At the r2SCAN+U+rVV10 level, NH<sub>4</sub>Fe(HCO<sub>2</sub>)Cl<sub>2</sub> (space group C2/c) shows a highest mode slope of 2.4 cm-1/GPa, a highest mode Gruneisen parameter of 0.02 and a bulk modulus of 21 GPa.
According to r2SCAN meta-GGA, Y10RhAl3 (space group P63/mmc) has a highest mode slope of 9.2 cm-1/GPa, a highest mode Gruneisen parameter of 2.05, a least Gruneisen parameter of modes from 50 cm-1 of 0.1 and a bulk modulus of 54 GPa.
At the r2SCAN+U level, double perovskite Ba<sub>2</sub>NiMoO<sub>6</sub> shows a highest mode slope of 5.5 cm-1/GPa, a highest mode Gruneisen parameter of 1.02, a least Gruneisen parameter of modes from 50 cm-1 of 0.56 and a bulk modulus of 144 GPa.
At the r2SCAN meta-GGA level, Cr4SnSe8 (space group F-43m) shows a highest mode slope of 5.4 cm-1/GPa, a highest mode Gruneisen parameter of 0.95, a least Gruneisen parameter of modes from 50 cm-1 of 0.0 and a bulk modulus of 51 GPa.
Experiment gives NbS2 (phase not stated) a bulk modulus of 57 GPa. According to r2SCAN+rVV10, 1T-NbS2 (space group P-3m1) has a highest mode slope of 3.5 cm-1/GPa, a highest mode Gruneisen parameter of 0.33, a least Gruneisen parameter of modes from 50 cm-1 of 0.33 and a bulk modulus of 38 GPa.
According to r2SCAN+U, Co(VO)<sub>2</sub>(PO<sub>4</sub>)<sub>2</sub>·4H<sub>2</sub>O (space group P-1) has a highest mode slope of -7.2 cm-1/GPa, a highest mode Gruneisen parameter of -0.16, a least Gruneisen parameter of modes from 50 cm-1 of -2.5 and a bulk modulus of 79 GPa.
At the r2SCAN meta-GGA level, Ba1 P2 Rh2 (space group I4/mmm) shows a highest mode slope of 4.5 cm-1/GPa, a highest mode Gruneisen parameter of 1.09, a least Gruneisen parameter of modes from 50 cm-1 of 1.0 and a bulk modulus of 91 GPa.
Measurements on Gd2O3 (Ia-3) find a bulk modulus of 125 GPa (powder, equation of state). At the r2SCAN meta-GGA level, Gd2O3 (space group Ia-3) shows a highest mode slope of 5.4 cm-1/GPa, a highest mode Gruneisen parameter of 1.34, a least Gruneisen parameter of modes from 50 cm-1 of -1.0 and a bulk modulus of 142 GPa.
According to r2SCAN meta-GGA, Al2 Co1 Mn1 (space group P4/mmm) has a highest mode slope of 6.7 cm-1/GPa, a highest mode Gruneisen parameter of 2.24, a least Gruneisen parameter of modes from 50 cm-1 of 1.32 and a bulk modulus of 119 GPa.
According to r2SCAN meta-GGA, Pt2 Sn3 (space group P6<sub>3</sub>/mmc) has a highest mode slope of 3.1 cm-1/GPa, a highest mode Gruneisen parameter of 2.11, a least Gruneisen parameter of modes from 50 cm-1 of 2.0 and a bulk modulus of 118 GPa.
At the r2SCAN meta-GGA level, O3 Zn1 Zr1 (space group R-3c) shows a highest mode slope of 5.4 cm-1/GPa, a highest mode Gruneisen parameter of 1.39, a least Gruneisen parameter of modes from 50 cm-1 of -5.6 and a bulk modulus of 187 GPa.
According to r2SCAN meta-GGA, PtGeSe (space group Pca21) has a highest mode slope of 2.8 cm-1/GPa, a highest mode Gruneisen parameter of 1.42, a least Gruneisen parameter of modes from 50 cm-1 of 0.7 and a bulk modulus of 134 GPa.
In the lab, LiBaF3 (Pm-3m) shows a bulk modulus of 74.24 GPa (cubic, 293 K, adiabatic, from single-crystal elastic constants, ultrasonic pulse). According to r2SCAN meta-GGA, inverse perovskite LiBaF<sub>3</sub> has a highest mode slope of 9.1 cm-1/GPa, a highest mode Gruneisen parameter of 1.93, a least Gruneisen parameter of modes from 50 cm-1 of 1.21 and a bulk modulus of 80 GPa.
At the r2SCAN+rVV10 level, Ag1 Cr2 Te4 (space group Fd-3m) shows a highest mode slope of 6.9 cm-1/GPa, a highest mode Gruneisen parameter of 1.68, a least Gruneisen parameter of modes from 50 cm-1 of -0.1 and a bulk modulus of 59 GPa.
At the r2SCAN+U level, Ni1 O3 Se1 (space group Pnma) shows a highest mode slope of 2.4 cm-1/GPa, a highest mode Gruneisen parameter of 0.35, a least Gruneisen parameter of modes from 50 cm-1 of 0.21 and a bulk modulus of 114 GPa.
At the r2SCAN meta-GGA level, B2 Ni1 Ta1 (space group Pnma) shows a highest mode slope of 4.0 cm-1/GPa, a highest mode Gruneisen parameter of 1.57, a least Gruneisen parameter of modes from 50 cm-1 of 1.32 and a bulk modulus of 301 GPa.
In experiments on O7 Si2 Y2 (γ, P21/c), the bulk modulus is 112 GPa (ceramic). According to r2SCAN meta-GGA, O7 Si2 Y2 (space group P2<sub>1</sub>/m) has a highest mode slope of 4.9 cm-1/GPa, a highest mode Gruneisen parameter of 0.53, a least Gruneisen parameter of modes from 50 cm-1 of -0.5 and a bulk modulus of 114 GPa.
According to r2SCAN meta-GGA, langasite-type Ca<sub>3</sub>Ga<sub>3</sub>TaSi<sub>2</sub>O<sub>14</sub> has a highest mode slope of 3.3 cm-1/GPa, a highest mode Gruneisen parameter of 0.37, a least Gruneisen parameter of modes from 50 cm-1 of -2.1 and a bulk modulus of 111 GPa.
At the r2SCAN meta-GGA level, NbPt2 (space group Immm) shows a highest mode slope of 1.9 cm-1/GPa, a highest mode Gruneisen parameter of 2.61, a least Gruneisen parameter of modes from 50 cm-1 of 2.2 and a bulk modulus of 261 GPa.
At the r2SCAN meta-GGA level, BaLa2TiN4 (space group Cmcm) shows a highest mode slope of 5.8 cm-1/GPa, a highest mode Gruneisen parameter of 0.80, a least Gruneisen parameter of modes from 50 cm-1 of -0.62 and a bulk modulus of 105 GPa.
According to r2SCAN meta-GGA, MgSiAsP (space group Cc) has a highest mode slope of 9.0 cm-1/GPa, a highest mode Gruneisen parameter of 1.37, a least Gruneisen parameter of modes from 50 cm-1 of -1.2 and a bulk modulus of 71 GPa.
According to r2SCAN meta-GGA, Ca1 Pt1 Si3 (space group I4mm) (remark: In frozen waves, with the same functional and other k-points, the mode nearest to the one at 259 cm⁻¹ lies at 270, so that frequency is doubtful) has a highest mode slope of 6.2 cm-1/GPa, a highest mode Gruneisen parameter of 1.72, a least Gruneisen parameter of modes from 50 cm-1 of 0.7 and a bulk modulus of 111 GPa.
At the r2SCAN meta-GGA level, Ag1 Cu2 F6 (space group C2/m) shows a highest mode slope of 4.7 cm-1/GPa, a highest mode Gruneisen parameter of 0.62, a least Gruneisen parameter of modes from 50 cm-1 of -1.0 and a bulk modulus of 62 GPa.
According to r2SCAN meta-GGA, Ca2 Ge7 O16 (space group P-4b2) has a highest mode slope of 2.8 cm-1/GPa, a highest mode Gruneisen parameter of 0.39, a least Gruneisen parameter of modes from 50 cm-1 of -1.9 and a bulk modulus of 124 GPa.
According to r2SCAN+rVV10, Bi1 Tm1 (space group Fm-3m) has a highest mode slope of 3.9 cm-1/GPa, a highest mode Gruneisen parameter of 2.10, a least Gruneisen parameter of modes from 50 cm-1 of 2.1 and a bulk modulus of 63 GPa.
According to r2SCAN meta-GGA, AuCd-type MoIr has a highest mode slope of 1.7 cm-1/GPa, a highest mode Gruneisen parameter of 2.47, a least Gruneisen parameter of modes from 50 cm-1 of 1.8 and a bulk modulus of 331 GPa.
According to r2SCAN meta-GGA, Al2 Ge2 Y1 (space group P-3m1) has a highest mode slope of 6.0 cm-1/GPa, a highest mode Gruneisen parameter of 1.54, a least Gruneisen parameter of modes from 50 cm-1 of 1.1 and a bulk modulus of 78 GPa.
According to r2SCAN+U, Mo2 O7 Sr3 (space group Immm) has a highest mode slope of 9.2 cm-1/GPa, a highest mode Gruneisen parameter of 2.13, a least Gruneisen parameter of modes from 50 cm-1 of 0.18 and a bulk modulus of 154 GPa.
At the r2SCAN+rVV10 level, stannite Cu<sub>2</sub>HgSiTe<sub>4</sub> (space group I-42m) shows a highest mode slope of 8.2 cm-1/GPa, a highest mode Gruneisen parameter of 1.32, a least Gruneisen parameter of modes from 50 cm-1 of -0.2 and a bulk modulus of 57 GPa.
At the r2SCAN+rVV10 level, Cd4 S1 Se2 Te1 (space group I-42m) shows a highest mode slope of 9.3 cm-1/GPa, a highest mode Gruneisen parameter of 1.83, a least Gruneisen parameter of modes from 50 cm-1 of -1.4 and a bulk modulus of 53 GPa.
When CrB2 (P6/mmm) is measured, the bulk modulus is 240.2 GPa (single crystal, 300 K, rectangular parallelepiped resonance). At the r2SCAN meta-GGA level, AlB2-type CrB<sub>2</sub> (space group P6/mmm) shows a highest mode slope of 5.7 cm-1/GPa, a highest mode Gruneisen parameter of 1.38, a least Gruneisen parameter of modes from 50 cm-1 of 0.63 and a bulk modulus of 222 GPa.
When Cu2 O1 (cuprite, Pn-3m) is measured, the bulk modulus is 110 GPa (low-temperature limit). According to r2SCAN meta-GGA, Cu2 O1 (space group Cmcm) has a highest mode slope of 6.3 cm-1/GPa, a highest mode Gruneisen parameter of 0.58, a least Gruneisen parameter of modes from 50 cm-1 of -0.63 and a bulk modulus of 63 GPa.